[vdW-DF-C09] 2H-SiGe, -1.5% [11-20] uniaxial strain: V/N = 21.6 Å3/atom
[GLLB-SC] SnGeSeTe (Pm), +1.6% uniaxial strain along [010], other dimensions held: calculated lowest direct bandgap = 0.990 eV
[HSE06@PBE] NaLiSe2 (P3m1), P3m1 site ordering, fraction of unlike pairs = 50%: calculated band-gap energy = 1.19 eV
[PBE+D3] rutile SnO2: calculated band-gap energy = 0.17 eV [experiment: band gap 3.6 eV (300 K, optical)]
[DFT-PBE] CoNi2Cu (P4mm), (001) biaxial strain, ε = -1%: V/N = 11.0 Å3/atom
[RPBE] InGa2P3 (P3m1): formation energy from the elements = -0.32 eV/atom
[DFT-PBEsol] InAl5Sb6 (C222), uniaxial strain ∥ [100]: +3.6%, transverse dimensions constant: uniaxial stress σ (positive in tension) = 2.668 GPa
[DFT-PBE] RuNiSnSi (Pmn21), (100) biaxial strain, ε = +2.4%: longest Ru bond length in the first coordination shell = 2.419 Å, (100) out-of-plane strain = -3.031 %